Crystal  Space group  System  Functional  Computed bandgap energy [eV]  experiment
VGaO3  R3c  -  HSE06  2.80  -
C₁₀H₄Br₄N₂  Cc  4 GPa  HSE06+D3(BJ)  3.87  -
AlZr₅C₆  C2/m  -  HSE06  0.00  -
Sc3In2Al2N7  R3m  -  r²SCANh+SOC  1.99  -
Mg₄ZrAg₅  P4/mmm  ε_biax = +1% in the (110) plane  vdW-DF3-opt1  0.00  -
cobalt sesquioxide  Ia3̄  -  HSE06  2.91  Co2O3 (phase not stated): band gap 1.8 eV (approximate value)
MgCu2SiS2Se2  C2  -  HSE06  2.51  -
TeAsBr  C2/m  lattice fixed to that of TeAsI  HSE06+D3  0.98  -
SnGe3Se3Te  Pm  +2.25% shear strain between [010] and [100]  GW (G₀W₀@PBE)  0.76  -
CsAgCdS₂  I4̄m2  -  evGW0@r²SCAN  2.33  CsAgCdS2 (alloy, I4/mmm): band gap 2.42 eV (diffuse reflectance)
BeCdHgSe3  P3m1  -  HSE06  1.22  -
indium(III) arsenate  P2₁/c  -  PBEsol0  3.06  -